[rSCAN] Ag2BeGeS4 (space group No. 82) (remark: doubtful: it includes the strain energy of another functional's geometry): E_f = -0.55 eV/atom
[WC] Sc2SiTe (space group No. 166): calculated band gap = 0.00 eV
[DFT (PBEsol)] Sn2F3Cl (space group No. 63) (remark: without LO-TO splitting): highest Γ-point phonon frequency = 424 cm⁻¹
[HSE12s+SOC] Al2CuSe3I (space group No. 8), under an applied pressure of 2 GPa: calculated smallest direct gap = 2.571 eV
[r2SCAN meta-GGA] HfMoNb2Ge2 (space group I4mm): calculated density = 9.654 g/cc, average nearest-neighbour interatomic distance = 2.669 angstrom, unit-cell edge length a = 3.806 angstrom, unit-cell edge length c = 14.38 angstrom, mean Mo-site bond distance (CN = 5) = 2.725 angstrom
[DFT (PBEsol)] CuLaSi (space group No. 194): softest optical mode frequency at q = 0 (negative if unstable) = 81.87 cm⁻¹
[HSE06 hybrid DFT] SnCu4Co (space group No. 216) (remark: not the ground state): softest optical mode frequency at q = 0 (negative if unstable) = -112.4 cm⁻¹
[r2SCAN meta-GGA] In2AlGaTe6 (space group P1): bulk modulus B = 24 GPa
[PET-MAD-S 1.6 (machine-learned potential)] CaF2 (space group Fm-3m): average volume per atom = 13.5 Å^3/atom [experiment: volume 13.59 Å³/atom (298 K, diffraction)]
[HISS] HfScC2 (space group No. 194): average volume per atom = 12.5 Å^3/atom
[DFT (PBEsol)] TlPN2 (space group No. 227) (remark: doubtful): ⟨ε_∞⟩ = 8.109, zero-frequency electronic refractive index (directional average) = 2.848
[HSE06 hybrid DFT] Ta3MoGe2C2 (space group P3m1): average DOS within approximately ±0.2 eV of the Fermi level = 0.293 states/eV per atom
[SCAN+rVV10] PtMo3Nb4 (space group No. 47): average DOS within approximately ±0.4 eV of the Fermi level = 0.652 states/eV per atom
[r2SCAN meta-GGA] Bi3YO4Se2 (space group No. 38), biaxially strained by +0.5% in the (001) plane: softest optical mode frequency at q = 0 (negative if unstable) = 42.30 cm⁻¹, ⟨ε_∞⟩ = 9.074, zero-frequency electronic refractive index (directional average) = 3.012
[optB88-vdW] AlWTi (space group No. 107): E_f = -0.15 eV/atom
[optPBE-vdW] SiTeS (space group No. 46) (remark: doubtful: the cell and its end members may not have kept one structure): E_mix (ref. SiS2 and SiTe2, both Ibam) = 30.31 meV/atom
[r2SCAN meta-GGA] Ti3C2Ge (space group No. 194), biaxially strained by -0.8% in the (0001) plane: average DOS within approximately ±0.4 eV of the Fermi level = 0.308 states/eV per atom, strain energy E_s = 2.131 meV/atom, half-trace of the in-plane stress tensor (compression negative) = -3.456 GPa
[PET-OMAD-S (machine-learned potential)] LiCsS (space group No. 194) (remark: without LO-TO splitting): highest Γ-point phonon frequency = 351 cm⁻¹
[SevenNet-0+D3(BJ) (machine-learned potential)] layered hexagonal MoMgN2: average volume per atom = 9.7 Å^3/atom [experiment: volume 9.68 Å³/atom (298 K, diffraction)]
[HSE06 hybrid DFT] ordered VW0.5Mo0.5 (space group No. 225): average DOS within approximately ±0.2 eV of the Fermi level = 0.674 states/eV per atom, mean Fermi speed = 6.612 10⁵ m/s
[r2SCAN meta-GGA] half-Heusler HfPtGe (space group F-43m), +3.6% uniaxial strain along [001] (remark: without LO-TO splitting): highest Γ-point phonon frequency = 182 cm⁻¹
[HISS] RbLiTeBr6 (space group P312): softest optical mode frequency at q = 0 (negative if unstable) = 31.07 cm⁻¹
[SevenNet-l3i5 (machine-learned potential)] TaAlPbSrO6 (space group No. 216): bulk modulus B = 173 GPa
[PBEsol+SOC] Pr2Cu2GeSn (space group No. 187): average DOS within approximately ±0.2 eV of the Fermi level = 2.615 states/eV per atom, largest atomic spin magnetic moment = 1.904 Bohr magnetons, maximum on-site orbital magnetic moment (absolute value) = 1.697 Bohr magnetons
[PET-OMAD-S (machine-learned potential)] BaSrGe (space group F-43m): polycrystalline longitudinal sound velocity = 3.017 km s⁻¹, shear sound speed (polycrystalline) = 1.558 km s⁻¹, Debye temperature Θ_D from the average sound velocity = 153.4 K
[r2SCAN meta-GGA] LiGeP (space group No. 160): unit-cell edge length a = 3.579 angstrom, unit-cell edge length c = 15.33 angstrom, calculated density = 3.238 g/cc, average nearest-neighbour interatomic distance = 2.501 angstrom, average bond length from P to its 6 closest atoms = 2.555 angstrom
[r2SCAN meta-GGA] Ga2CuLiSe2S2 (space group No. 5), biaxially strained by -2.4% in the (010) plane: strain energy E_s = 5.714 meV/atom, half-trace of the in-plane stress tensor (compression negative) = -1.903 GPa
[HSE06+D3(BJ)] Pt2Ta2HfS10 (space group No. 12), biaxially strained by +0.75% in the (100) plane: average DOS within approximately ±0.4 eV of the Fermi level = 0.231 states/eV per atom, strain energy E_s = 1.109 meV/atom, half-trace of the in-plane stress tensor (compression negative) = 1.206 GPa
[rigid-ion Morse (force field)] rocksalt SrO (space group No. 225), under uniaxial strain of -2.4% in the [111] direction: strain energy E_s = 2.242 meV/atom, axial stress under uniaxial loading (tensile positive) = -1.699 GPa
[MS2] CoVSi (space group No. 216): average volume per atom = 13.0 Å^3/atom [experiment: CoVSi (Pnma): volume 12.23 Å³/atom (293 K, diffraction)]
[r2SCAN meta-GGA] AlPOSe3 (space group No. 1): calculated density = 3.541 g/cc, average nearest-neighbour interatomic distance = 1.920 angstrom, unit-cell edge length a = 5.503 angstrom, unit-cell edge length b = 5.859 angstrom, unit-cell edge length c = 5.914 angstrom, mean O-site bond distance (CN = 2) = 1.669 angstrom
[r2SCAN meta-GGA] GaTi2O (space group No. 160): average DOS within approximately ±0.2 eV of the Fermi level = 0.713 states/eV per atom, mean Fermi speed = 2.008 10⁵ m/s